[r2SCAN+rVV10] Sc2STeSe [P2/m]: lowest q = 0 optical phonon frequency ν_opt (minus sign if imaginary) = 59.97 cm^-1
[GGA-PBEsol] cadmium bismuth lead oxide CdBi2PbO6 [R3]: atomic volume = 15.1 Å^3/atom
[PET-OMat-S (machine-learned potential)] Mo2RhAg intermetallic [Pmmm]: ΔH_f = 0.21 eV atom⁻¹
[r²SCAN] PbAlBHfSe6 [R3]: Γ-point frequency of the computational cell's topmost phonon branch = 665.6 cm^-1
[GGA-PBEsol] YRuIr intermetallic [Imma]: Debye temperature from elastic constants = 296.6 K
[PET-OMat-S (machine-learned potential)] Cu2HgSiSe4 [I-42m]: ΔH_f = -0.28 eV atom⁻¹
[r²SCAN] lanthanum nickel oxide LaNiO3 [Imma], +2.25% [010]/[001] shear strain: lowest q = 0 optical phonon frequency ν_opt (minus sign if imaginary) = 59.86 cm^-1
[LAK] barium tin nitride Ba3SnN [Pm-3m]: atomic volume = 35.4 Å^3/atom
[r²SCAN] scandium lanthanum bismuth oxide Sc4La3BiO12 [P1], under biaxial strain of +2% in the (001) plane: lowest q = 0 optical phonon frequency ν_opt (minus sign if imaginary) = 42.70 cm^-1, one-third of the trace of the high-frequency dielectric tensor = 4.802, directionally averaged long-wavelength refractive index = 2.191
[MACE-MPA-0 (machine-learned potential)] RhNiCd2 intermetallic [P4/mmm] (remark: doubtful: it relaxed to a cell whose proportions differ from the given one's by over 8%): atomic volume = 16.3 Å^3/atom
[PBEsol+DMFT] Nb3V2CN4 [P3m1]: largest long-lived d-shell local moment in the paramagnetic state = 0.197 μB, maximum instantaneous local moment of a d shell = 1.727 μB, quasiparticle mass enhancement 1/Z = 1.178
[MS-B86bl] Cu5In intermetallic [P-62m]: ΔH_f = 0.01 eV atom⁻¹
[r²SCAN] BaSr2Pb3Se5S [P1]: atomic volume = 30.8 Å^3/atom
[PET-OMAD-S (machine-learned potential)] BaSe2 [C2/c]: atomic volume = 31.5 Å^3/atom; vs measured: volume 33.10 Å³/atom (diffraction)
[SevenNet-0 (machine-learned potential)] zirconium nickel germanide Zr2NiGe [P2_1/m] (remark: doubtful: it relaxed to a cell whose proportions differ from the given one's by over 8%): lowest q = 0 optical phonon frequency ν_opt (minus sign if imaginary) = 72.12 cm^-1
[MACE-MPA-0 (machine-learned potential)] Li3InMn4Sn4 intermetallic [I4mm]: ΔH_f = 0.01 eV atom⁻¹